Calculated properties

With vdW-DF2, we obtain for monoclinic zirconia (space group P2₁/c, #14) a bulk modulus of 179 GPa. Experiment gives ZrO2 (P21/c) a bulk modulus of 159 GPa (powder, 298 K, synchrotron X-ray diffraction under hydrostatic pressure).